Crystal; Symmetry; Case; Theory; Remark; Result; experiment
MgZn₆O₇; Cm; +1% biaxial strain in the (001) plane; RPBE; -; theoretical band gap 1.21 eV; -
ordered Mg₀.₅Zn₀.₅O; Pmn2₁; -2.4% uniaxial strain along [001]; PET-MAD-S 1.6 (machine-learned potential); -; volume 11.7 Å³/atom; -
VMnB₄; Pmmm; +2.4% biaxial strain in the (100) plane, other dimensions held; MACE-MPA-0 (machine-learned potential); -; "energy relative to the unstrained cell 14.60 meV/atom; mean in-plane stress, positive in tension 11.95 GPa"; -
LiPd₂Sn; Fm3̄m; -; PBE; -; volume 16.0 Å³/atom; volume = 15.36 Å³/atom (diffraction)
EuAlF₄Cl; Pmmn; -; PBE+U; -; net moment 1.00 μB/atom; -
TbMn₂Ir₂B₄; P4₂; -; PBE; -; "lattice constant a 7.302 Å; lattice constant c 3.942 Å"; -
W₂NbCN₂; Cm; Cm order with 67% unlike pairs; TPSS; -; theoretical band gap 0.00 eV; -
SrHf₇; Pmm2; -; SevenNet-0 (machine-learned potential); doubtful: it relaxed to a cell whose proportions differ from the given one's by over 8%; "shear modulus (Hill average) 16.85 GPa; Young's modulus (Hill average) 47.27 GPa"; -
Ba2Si; Fm-3m; -1.5% biaxial strain in the (001) plane; rSCAN; -; "energy relative to the unstrained cell 3.512 meV/atom; mean in-plane stress, positive in tension -0.872 GPa"; -
Li3Ga2FeS6; -; sheet; HSE06; not the ground state; net moment 0.42 μB/atom; -
HgClI; P4̄m2; +4.5% shear strain between [100] and [001]; PET-OMat-S+D3(BJ) (machine-learned potential); -; "energy relative to the unstrained cell 0.550 meV/atom; shear stress 0.192 GPa"; -
Ti₂N₂O; Cmc2₁; -; PBEsol; -; static permittivity 11.7; -
Nb2S2SeTe; P3m1; -; PBE+D3(BJ); -; volume 20.8 Å³/atom; -
Au₃As; Pm3̄m; -; SCAN; doubtful; mean Fermi velocity 9.170 10⁵ m/s; -
CdZn₃Se₂Te₂; Pm; -; HSE06@PBE; -; theoretical band gap 1.38 eV; -
PtAl₂; I4/mmm; -3% biaxial strain in the (001) plane; r2SCAN; -; volume 14.4 Å³/atom; unstrained PtAl2 (Fm-3m): volume = 17.20 Å³/atom (diffraction)